Computed values

YZrAl [P4/nmm, No. 129]
functional: HSE12s+SOC
volume: 25 Å³/atom

TeP$_{2}$O$_{6}$F$_{2}$ [P$\bar{3}$, No. 147]
functional: HSE06+D3
volume: 15 Å³/atom

Al2NP [P3m1], -0.8% biaxial strain in the (11-20) plane
functional: HSEsol
volume: 15 Å³/atom

NaIrS$_{2}$ [P$\bar{3}$m1, No. 164]
functional: HISS
volume: 18 Å³/atom

GaVO4 [I-4]
functional: PET-MAD-S 1.6 (machine-learned potential)
volume: 19 Å³/atom

SnGe [P3m1, No. 156], -0.75% biaxial strain in the (11-20) plane
functional: PBEsol
volume: 28 Å³/atom

Zn$_{7}$Sb [P$\bar{6}$m2, No. 187]
functional: r2SCAN
volume: 17 Å³/atom

In$_{2}$Al$_{3}$P$_{2}$As$_{3}$ [R3m, No. 160]
functional: rSCAN
volume: 24 Å³/atom

LaScO3 [P-6m2]
functional: r2SCAN
volume: 19 Å³/atom
experiment: LaScO3 (Pnma): volume = 13.31 Å³/atom (diffraction)

Sn$_{2}$PbGeSe$_{2}$Te$_{2}$ [Pm, No. 6]
functional: r²SCAN+rVV10
volume: 29 Å³/atom

Cd$_{3}$Zn$_{3}$S$_{2}$Se$_{4}$ [P3m1, No. 156], -1.6% uniaxial strain along [1-100]
functional: r²SCAN+D3(BJ)-ATM
volume: 24 Å³/atom

Mg$_{2}$ZnS$_{2}$Te [Cmc2$_{1}$, No. 36]
functional: LDA
volume: 24 Å³/atom

B$_{2}$NP [R3m, No. 160], +4.5% biaxial strain in the (10-10) plane
functional: HSE06
volume: 9 Å³/atom

SrTa$_{2}$O$_{6}$ (strontium metatantalate) [C2/m, No. 12]
functional: r2SCAN
volume: 15 Å³/atom
experiment: SrTa2O6 (Pnma): volume = 13.12 Å³/atom (diffraction)

CdSiBr6 [R-3]
functional: HSE06
volume: 28 Å³/atom

MgTi$_{2}$Pt$_{2}$ [Immm, No. 71]
functional: revTPSS
volume: 17 Å³/atom

SrAuSb [P$\bar{6}$m2, No. 187]
functional: HSE06
volume: 28 Å³/atom
experiment: SrAuSb (P63/mmc): volume = 27.40 Å³/atom (diffraction)

SrLaBiS [R3m, No. 160]
functional: r2SCAN
volume: 33 Å³/atom

Al$_{2}$AsSb [Pmn2$_{1}$, No. 31], at 3 GPa
functional: PBEsol
volume: 25 Å³/atom

NbIrCo4 [F-43m]
functional: SOGGA
volume: 12 Å³/atom

PdNi2Sn4 [R-3m], at 4 GPa
functional: r2SCAN
volume: 18 Å³/atom

Ta$_{6}$O [C2/m, No. 12], at 20 GPa
functional: BEEF-vdW
volume: 15 Å³/atom

YNiCuSi$_{2}$ [I$\bar{4}$m2, No. 119]
functional: r²SCAN+rVV10
volume: 15 Å³/atom

VTiSi [P4/nmm, No. 129]
functional: PET-OMat-S (machine-learned potential)
volume: 14 Å³/atom

Ca2Au [Cmce]
functional: HSE06
volume: 35 Å³/atom

orthorhombic silver aluminum oxide
functional: PET-OMAD-S+D3(BJ) (machine-learned potential)
volume: 12 Å³/atom
experiment: volume = 12.73 Å³/atom (diffraction)

TaPt5 [P2/m]
functional: PBEsol
volume: 15 Å³/atom

Li$_{2}$AlIrO$_{4}$ [P2/m, No. 10]
functional: r2SCAN
volume: 9 Å³/atom

HfGeS [P4/nmm]
functional: r2SCAN
volume: 17 Å³/atom
experiment: volume = 17.25 Å³/atom (diffraction)

PdO$_{2}$ (palladium dioxide) [P6$_{3}$mc, No. 186], +1.5% biaxial strain in the (0001) plane
functional: rev-vdW-DF2
volume: 12 Å³/atom

Lu2TaNbSe8 [C2]
functional: HSE06
volume: 24 Å³/atom

BaTa$_{2}$S$_{6}$ [P$\bar{3}$1m, No. 162]
functional: TPSS
volume: 27 Å³/atom